DFT results

AuCuSn2 (P-6m2, hexagonal), (0001) in-plane biaxial strain of +1.6%, no out-of-plane cell relaxation by MACE-MPA-0 (machine-learned potential) -> strain energy 5.104 meV per atom, average in-plane stress (tensile positive) 2.261 GPa
Li2Au (I4/mcm, tetragonal) by MACE-MPA-0 (machine-learned potential) -> cell volume per atom 18.6 A^3/atom
HfZrO4 (P-4m2, tetragonal), uniaxial [110] strain of +0.8% by PBE -> electron effective mass m* 0.87 m0
YScSb4 (Amm2, orthorhombic), -3.6% biaxial strain parallel to (100) by r2SCAN+rVV10 -> theoretical bandgap 0.00 eV
Sr2PdTeO6 (I4/m) by WC -> electron effective mass m* 1.48 m0
LiMnF3 (R-3) by HSE06 (remark: not the ground state) -> theoretical bandgap 5.17 eV
ZrMoN2 (P-3m1), +1% uniaxial strain along [1-100] by PBE -> cell length a 2.992 Å, c 5.836 Å, density ρ 7.947 g/cm³, average nearest-neighbor distance ⟨dNN⟩ 2.233 Å, minimum first-shell distance around Zr 2.306 Å, longest Zr–neighbour distance in the first coordination sphere 2.309 Å
Ge3Si7 (R3m, rhombohedral), +1.6% biaxial strain parallel to (010) by GW (G₀W₀@PBE) -> theoretical Eg (direct) 1.499 eV
Sn2GeSiO8 (Cmmm) by rigid-ion Morse (force field) -> cell volume per atom 10.4 A^3/atom
Mo4Re (C2/m, monoclinic), +1% biaxial strain parallel to (001) by PET-OMat-S (machine-learned potential) -> strain energy 3.949 meV per atom, average in-plane stress (tensile positive) 4.022 GPa
MoReS4, two-dimensional crystal, +1.5% in-plane biaxial strain by PBEsol -> average nearest-neighbor distance ⟨dNN⟩ 2.379 Å, separation of the outermost nuclei along the surface normal 3.230 Å, minimum first-shell distance around S 2.363 Å, longest S–neighbour distance in the first coordination sphere 2.448 Å
CaMg2Bi2 (P-3m1) by r2SCAN -> hole effective mass mh* harmonically averaged over directions 0.155 m0 [lab value: hole mass 0.46 m_e (single crystal, density-of-states mass from room-temperature Seebeck and Hall data)]